Computed values

crystal & symmetry & system & method & result & measured \\
\hline
chromium oxide hydroxide & P2$_1$2$_1$2$_1$, No. 19 & - & r2SCAN+U+rVV10 & atomic volume 7.7 Å3/atom & CrO(OH) (Pmn21): volume 7.82 Å³/atom (diffraction) \\
ordered Cs$_{0.75}$Rb$_{0.25}$O & C2, No. 5 & - & DFT (r2SCAN) & net magnetization 0.00 μB/atom & - \\
Mn2OICl & I4mm & - & DFT (r2SCAN) & enthalpy of formation -1.40 eV/atom & - \\
Ba$_3$Ag$_2$Zn$_2$Sb$_4$ & P-3m1, No. 164 & - & r2SCAN+rVV10 & volumetric mass density 6.21 g/cm³; ΔE vs. competing phases 38 meV per atom; atomization energy per atom 3.28 eV/atom; total density of states (TDOS) at E$_F$ 0.05 per eV per atom & - \\
Na$_3$LiRe$_4$O$_{16}$ & P-1, No. 2 & - & the Bethe-Salpeter equation (on r2SCAN's bands) & lowest singlet exciton binding energy from the Bethe–Salpeter equation 3.620 eV; energy of the first bright exciton relative to the lowest singlet exciton 476 meV; energy of the first non-dark singlet exciton relative to the lowest singlet 455 meV; total oscillator strength of the lowest bright exciton 0.11 per nm³; oscillator strength f of the lowest-energy bright exciton, maximized over light polarization 0.3 per nm³; singlet–triplet energy gap ΔE$_{ST}$ 516.9 meV & - \\
CaAlSiH & P3m1, No. 156 & - & DFT-PBE & volumetric mass density 2.29 g/cm³; ΔE vs. competing phases 5 meV per atom; atomization energy per atom 3.44 eV/atom & - \\
Tl$_2$PtS$_2$ & Pbam, No. 55 & - & r2SCAN+rVV10, under hydrostatic pressure & B (hydrostatic compression) 48 GPa & - \\
KSb$_2$ & C2/m, No. 12 & start: r²SCAN & GW (G₀W₀@r2SCAN) & computed energy band gap 0.78 eV & - \\
BaCd2P2 & P-3m1 & - & r2SCAN+rVV10 & atomic volume 25.4 Å3/atom & - \\
zinc selenite & Pnma, No. 62 & - & DFT-PBE & net magnetization 0.00 μB/atom & - \\
CsFeTiO$_4$ & Pmma, No. 51 & - & r2SCAN+U & net magnetization 0.00 μB/atom & - \\
YMg$_2$Be$_3$Si$_3$ & P-6m2, No. 187 & - & DFT (r2SCAN) & atomic volume 16.1 Å3/atom & - \\